First-principles data

Ti2SnSSe5 (space group Cm) by DFT (LDA) (remark: doubtful: it includes the strain energy of another functional's geometry) => E_form -0.9 eV/atom
Nb6FeSb2 (space group P-62m) by PET-OMat-S (machine-learned potential) => E_form -0.1 eV/atom
Ni3AgSn2Sb (space group Cm) by MACE-MPA-0 (machine-learned potential) => E_form -0.1 eV/atom
ordered HfNiSi0.5Ge1.5 (space group Amm2) by r2SCAN+rVV10 => E_form -0.4 eV/atom
C10H6Br6N2O2 (space group P-1) by HSE06+D3(BJ) (remark: doubtful: it includes the strain energy of another functional's geometry) => E_form -0.2 eV/atom
ordered Cd0.5Hg0.5Se (space group P-4m2) by PET-OMat-S (machine-learned potential) => E_form -0.4 eV/atom
Sn5PbSe8 (space group C2/m) by rMS-RPBEl (remark: doubtful: it includes the strain energy of another functional's geometry) => E_form -0.3 eV/atom
MgAgP (space group P4/nmm) by DFT-r2SCAN => E_form -0.3 eV/atom
Nb3GeN (space group Cmcm) by PET-OMat-S (machine-learned potential) => E_form -0.7 eV/atom
Rh4NiCu5 (space group P3m1) by r2SCAN+rVV10 (remark: doubtful: it includes the strain energy of another functional's geometry) => E_form 0.1 eV/atom
Ga4PBi3 (space group P-43m) by PET-MAD-S 1.6 (machine-learned potential) => E_form -0.1 eV/atom
TaNb2Mo3 (space group P2/m) by rMS-RPBEl (remark: doubtful: it includes the strain energy of another functional's geometry) => E_form -0.1 eV/atom
YRu3AlSb (space group P-6m2) by AM05 (remark: doubtful: it includes the strain energy of another functional's geometry) => E_form -0.3 eV/atom
BaLuAgS2Te (space group Cmcm) by DFT-PBEsol => E_form -1.4 eV/atom
CaPbSeO6 (space group P312) by DFT-HSE06 => E_form -1.3 eV/atom
BaTeSe2 (space group P4mm) by RPA@r2SCAN (remark: doubtful: it includes the strain energy of another functional's geometry) => E_form -1.2 eV/atom
ordered Na0.8K0.2I (space group R-3m) by DFT-r2SCAN => E_form -1.6 eV/atom
YNiCu (space group Pmma) by DFT-PBEsol => E_form -0.3 eV/atom
Zr2AuAg (space group Pmma) by MS-PBEl (remark: doubtful: it includes the strain energy of another functional's geometry) => E_form -0.4 eV/atom
ordered Ta2.5Nb2.5Mn (space group Pmmm) by MACE-MPA-0 (machine-learned potential) => E_form 0.0 eV/atom
Ti5Co4Pt (space group P4/mmm) by r2SCAN+rVV10 => E_form -0.5 eV/atom
SrNbSb2 (space group R-3m) by optB88-vdW (remark: doubtful: it includes the strain energy of another functional's geometry) => E_form -0.5 eV/atom
ordered Ge0.625Si0.375 (space group P-4m2) by MACE-MPA-0 (machine-learned potential) => E_form 0.0 eV/atom
Hg7Se5Te2 (space group R3m) by WC (remark: doubtful: it includes the strain energy of another functional's geometry) => E_form -0.2 eV/atom
V4WC4N (space group R-3m) by r2SCAN+rVV10 => E_form -0.6 eV/atom
Pb3SnSeSTe2 (space group Pm), Pm site ordering, fraction of unlike pairs = 40% by vdW-DF3-opt1 (remark: doubtful: it includes the strain energy of another functional's geometry) => E_form -0.5 eV/atom
Ba2IrS6 (space group Fm-3m) by MS-PBEl => E_form -0.7 eV/atom
silver oxide (space group P4_2/mnm) by TM (remark: doubtful: it includes the strain energy of another functional's geometry) => E_form 0.0 eV/atom [measured: Ag2O (Pn-3m): formation enthalpy = -31 kJ/mol, or -0.107 eV/atom (298 K, Kubaschewski thermochemical tables)]
Sr2CoZnO2Se2 (space group P3m1) by DFT (LDA) (remark: doubtful: it includes the strain energy of another functional's geometry) => E_form -1.7 eV/atom
Y2CuO4 (space group I4/mmm) by MACE-MPA-0 (machine-learned potential) => E_form -2.8 eV/atom
ordered Hf0.75Ti0.25Se2 (space group R-3m) by DFT-PBEsol (remark: doubtful: it includes the strain energy of another functional's geometry) => E_form -1.3 eV/atom
LiFeSe2 (space group I-42d) by MACE-MPA-0 (machine-learned potential) (remark: not the ground state) => E_form -0.5 eV/atom